* Cd3Hg2S4Te (Imm2, no. 44): PBEsol atomic volume 27 Å³ per atom
* Pd4InGa5 (Cm): SOGGA atomic volume 16 Å³ per atom
* 1T-VSe2 (P-3m1), at 1.5 GPa: rVV10 atomic volume 20 Å³ per atom
* Hg3MgS3Te (P3m1, no. 156): PBEsol atomic volume 27 Å³ per atom
* α-CF4: PET-MAD-S 1.6+D3(BJ) (machine-learned potential) atomic volume 12 Å³ per atom; vs experiment: volume 13.28 Å³/atom (diffraction)
* PbSn2Se3 (Immm): optPBE-vdW atomic volume 29 Å³ per atom
* Ag2InSb (P4/mmm, no. 123): PET-OMAD-S (machine-learned potential) atomic volume 23 Å³ per atom
* B1 NY, -1% uniaxial deformation along [001]: LDA atomic volume 14 Å³ per atom; vs experiment: unstrained NY (Fm-3m): volume 14.65 Å³/atom (diffraction)
* Ni4BPb (P4/mmm): PBEsol atomic volume 13 Å³ per atom
* CoGeSi (P6_3/mmc, no. 194): MACE-MPA-0 (machine-learned potential) atomic volume 15 Å³ per atom
* V2NbGe2 (P4/mbm): HSE06 atomic volume 15 Å³ per atom
* HfTi2Zn3 (P4/mmm, no. 123): LDA atomic volume 15 Å³ per atom
* NScZr (P-6m2, no. 187): PET-MAD-S 1.6 (machine-learned potential) atomic volume 16 Å³ per atom
* CoV3 (Pm-3n, no. 223), biaxial ε∥ = +2%, (110) plane: PET-OMat-S (machine-learned potential) atomic volume 13 Å³ per atom
* Au5In2Sn2 (P-3m1, no. 164), at p = 2 GPa: PBEsol atomic volume 21 Å³ per atom
* MnFe (P-6m2), P-6m2 order with 64% unlike pairs: PBEsol (remark: doubtful) atomic volume 10 Å³ per atom
* Al2GaIn5N4P4 (Pm, no. 6): PET-MAD-S 1.6 (machine-learned potential) atomic volume 18 Å³ per atom
* Ag2LaS4Y (I-4m2, no. 119): HSE06 atomic volume 24 Å³ per atom
* AlB8InP6Sb4 (Pm, no. 6), -1% uniaxial deformation along [010]: PET-OMat-S (machine-learned potential) atomic volume 16 Å³ per atom
* NiSi3TaTi (Amm2, no. 38): r2SCAN atomic volume 14 Å³ per atom
* AgIn2LiSe4 (I-4, no. 82): PBEsol atomic volume 27 Å³ per atom
* Hf2InSc4Tl (P4/mmm, no. 123): PET-OMAD-S (machine-learned potential) atomic volume 22 Å³ per atom
* anatase-type O2Zr: PBEsol atomic volume 14 Å³ per atom; vs experiment: O2Zr (P21/c): volume 11.74 Å³/atom (diffraction)
* rutile SnO2 (P42/mnm): PBEsol atomic volume 12 Å³ per atom; vs experiment: volume 11.92 Å³/atom (diffraction)
* C20H20F6O4PS12 (P-1, no. 2): rVV10 atomic volume 12 Å³ per atom; vs experiment: volume 12.20 Å³/atom (293 K, diffraction)
* C6H2Ga2Cl2O4 (P-1, no. 2), +0.8% uniaxial deformation along [100]: HSE06+D3 atomic volume 13 Å³ per atom
* BrCsI2Sn perovskite (P4/mmm, no. 123): MACE-MPA-0 (machine-learned potential) atomic volume 47 Å³ per atom
* B2Ni3 (P4/mbm, no. 127), at p = 6 GPa: r2SCAN atomic volume 8 Å³ per atom
* AlCV2 MAX phase (P6_3/mmc, no. 194), biaxial ε∥ = -1.6%, (11-20) plane: PET-MAD-S 1.6 (machine-learned potential) atomic volume 12 Å³ per atom
* NbRu3Ta2 (P4/mmm, no. 123): PET-OMAD-S (machine-learned potential) atomic volume 16 Å³ per atom
* W2RuAl3 (R-3m): SevenNet-0 (machine-learned potential) atomic volume 15 Å³ per atom
* CGa2Ti6 (Fm-3m, no. 225): r2SCAN atomic volume 15 Å³ per atom